- tetragonal MnF$_{3}$ (I4$_{1}$/a, #88): r2SCAN+U theoretical minimum direct band gap 1.16 eV
- rhombohedral CrCl$_{3}$ (R-3c, #167): DFT-HSE06 theoretical minimum direct band gap 2.51 eV; vs experimental value: CrCl3 (monoclinic layered, C2/m): optical gap 3.1 eV (optical transmission)
- Cs3AsS3 (P213): HSEsol theoretical minimum direct band gap 3.34 eV, ρ$_{calc}$ 3.64 g cm⁻³, decomposition energy (negative if stable) -50 meV per atom
- BaSr2SiO5 (I4/mcm): DFT-r2SCAN theoretical minimum direct band gap 4.56 eV
- monoclinic VScO$_{4}$ (P2/c, #13): DFT-HSE06 theoretical minimum direct band gap 3.56 eV; vs experimental value: VScO4 (I41/amd): optical gap 3.49 eV (77 K, lowest band of the luminescence excitation spectrum)
- TlInS2 (R-3m): DFT-HSE06 theoretical minimum direct band gap 1.93 eV; vs experimental value: TlInS2 (monoclinic layered, C2/c): smallest direct gap 2.28 eV (300 K, optical measurements)
- rhombohedral Si$_{9}$Sb (R3m, #160): DFT-HSE06 theoretical minimum direct band gap 1.82 eV
- KPbF3 (R-3): PBE0 theoretical minimum direct band gap 6.43 eV, ρ$_{calc}$ 4.96 g cm⁻³, decomposition energy (negative if stable) -16 meV per atom